Simulation summary

formula & symmetry & system & measured & method & remark & result \\
\hline
MgHf3As4 & No. 221 & - & - & HISS & - & calculated energy band gap 0.00 eV \\
Cu2Au2Ag & C2/c & +1.5% biaxial strain in the (001) plane, other dimensions held & - & PET-OMat-S (machine-learned potential) & without LO-TO splitting & top zone-centre optical mode 186 cm^-1 \\
AlIn2Te2S2 & No. 8 & - & - & HSE06 & - & density of states within about 0.2 eV of the Fermi energy 0.236 states/eV per atom \\
Cu3Au-type PtCu3 & - & +1% uniaxial strain parallel to [110] & - & PBEsol & - & density of states within about 0.2 eV of the Fermi energy 0.490 states/eV per atom; avg. Fermi velocity vF 5.530 10⁵ m/s; energy relative to the unstrained structure 0.630 meV atom⁻¹; uniaxial stress (tension positive) 1.678 GPa \\
K2Li4BiAs & No. 25 & - & - & LMBJ & - & me* 0.27 m_0 \\
Zr2NbMo3 & No. 166 & - & - & PBEsol & - & bulk modulus B 188 GPa \\
MgZr3 & No. 139 & ε_biax = +0.75% in the (001) plane & - & PET-MAD-S 1.6 (machine-learned potential) & without LO-TO splitting & top zone-centre optical mode 242 cm^-1 \\
B4AlSb3As2 & No. 44 & under uniaxial strain of +2.25% in the [001] direction, other dimensions fixed & - & r²SCAN & - & average nearest-neighbor distance ⟨dNN⟩ 2.219 angstrom; shortest center-to-vertex distance in the As coordination polyhedron 2.111 angstrom; distance from arsenic to the furthest atom in its first coordination sphere 2.213 angstrom \\
In4GaSb5 & Imm2 & -1.2% biaxial strain in the (001) plane & unstrained Ga0.2In0.8Sb (alloy, F-43m): band gap = 0.23 eV (polycrystal, 300 K, electrical and optical) & PBEsol & - & calculated energy band gap 0.00 eV \\
lithium iodide & No. 164 & +1% uniaxial strain parallel to [1-100] & unstrained LiI (Fm-3m): volume = 27.00 Å³/atom (diffraction) & PET-OMat-S+D3(BJ) (machine-learned potential) & - & V/N 30.7 Å3/atom \\
Cu2AuIn & No. 123 & - & - & MACE-MPA-0 (machine-learned potential) & - & bulk modulus B 110 GPa \\
BeZn3Te4 & No. 115 & ε_biax = -1.2% in the (100) plane & - & LDA & - & energy relative to the unstrained structure 2.795 meV atom⁻¹; mean in-plane stress σ∥ (positive = tensile) -1.384 GPa \\
RbLiZnTe2 & No. 156 & - & - & SevenNet-l3i5 (machine-learned potential) & - & VRH shear modulus G 10.33 GPa; modulus of elasticity (Hill average) 26.91 GPa; C11 38.62 GPa; C12 18.31 GPa; C13 12.68 GPa; C33 39.94 GPa \\
LaPtZn2 & No. 160 & - & - & r²SCAN & - & lattice parameter along the a axis 4.425 angstrom; cell parameter along the c axis 15.01 angstrom; crystallographic density Dx 9.098 g/cm^3; average nearest-neighbor distance ⟨dNN⟩ 2.698 angstrom \\
Y2PdAg & P4/mmm & - & - & rev-vdW-DF2 & - & lowest optical-branch frequency at the BZ center (negative for an imaginary mode) 83.49 cm^-1 \\
Ca2SCl2 & No. 164 & - & - & LDA & - & me* 0.60 m_0 \\
Sr4PbTe3Se2 & No. 8 & - & - & rev-vdW-DF2 & - & V/N 34.5 Å3/atom \\
MgHg3S4 & No. 156 & - & - & r²SCAN & - & heat of formation -0.58 eV per atom \\
GaAl2N3 & I-4m2 & +2.4% uniaxial strain along [100] & GaAl2N3 (alloy, P63mc): band gap = 4.87 eV (film, optical transmittance and reflectance) & HSE06 & - & calculated smallest valence-to-conduction band gap at the same k-point 4.431 eV \\
BaSiO3 & R-3m & -1.5% uniaxial strain along [1-100] & - & PET-MAD-S 1.6 (machine-learned potential) & - & V/N 11.8 Å3/atom \\
HfSnSe2Te2 & P3m1 & - & - & vdW-DF3-opt2 & - & density of states within about 0.2 eV of the Fermi energy 0.255 states/eV per atom \\
CsRbCd2P2 & No. 164 & keeping the CsKCd2P2 lattice & - & HSE06 & - & calculated energy band gap 1.00 eV \\
Cu2HgSiSTe3 & No. 8 & - & - & HSE03 & - & calculated energy band gap 0.74 eV \\
L12 Fe3Ga & - & - & - & PBEsol+DMFT & - & largest long-lived d-shell local moment in the paramagnetic state 1.777 μ_B; maximum instantaneous local moment of a d shell 2.324 μ_B \\
Nb5Pd & No. 65 & ε_biax = -2% in the (010) plane & - & optPBE-vdW & - & V/N 17.3 Å3/atom \\
ZrTaW2Ge2 & No. 99 & - & - & r²SCAN & - & lowest optical-branch frequency at the BZ center (negative for an imaginary mode) 81.52 cm^-1 \\
Ag2InGaSe2Te2 & No. 5 & - & - & HSE06 & - & shortest center-to-vertex distance in the Se coordination polyhedron 2.445 angstrom; distance from selenium to the furthest atom in its first coordination sphere 2.740 angstrom \\
scheelite-type scandium orthovanadate & No. 88 & - & ScVO4 (zircon, I41/amd): bulk modulus = 178 GPa (300 K, high-pressure powder XRD) & PBEsol & - & bulk modulus B 172 GPa \\
TiRhAu & No. 15 & - & - & HISS & - & V/N 15.3 Å3/atom \\
FeNiP & No. 129 & - & - & rev-vdW-DF2 & - & density of states within about 0.2 eV of the Fermi energy 1.029 states/eV per atom; spin polarisation near the Fermi level -67.62 %; maximum site-projected spin moment 0.958 μ_B \\
TaRu5Si4 & P4/mmm & - & - & SevenNet-0 (machine-learned potential) & - & C44 54.58 GPa; isotropic Poisson ratio (VRH) 0.402; longitudinal sound speed in the polycrystalline material 5.916 km s⁻¹; polycrystalline transverse sound velocity 2.395 km s⁻¹; Debye temperature (elastic) 340.1 K \\
AgAlGeO4 & No. 82 & - & - & PBEsol & doubtful & hole effective mass (harmonic mean over directions) 3.365 m_0 \\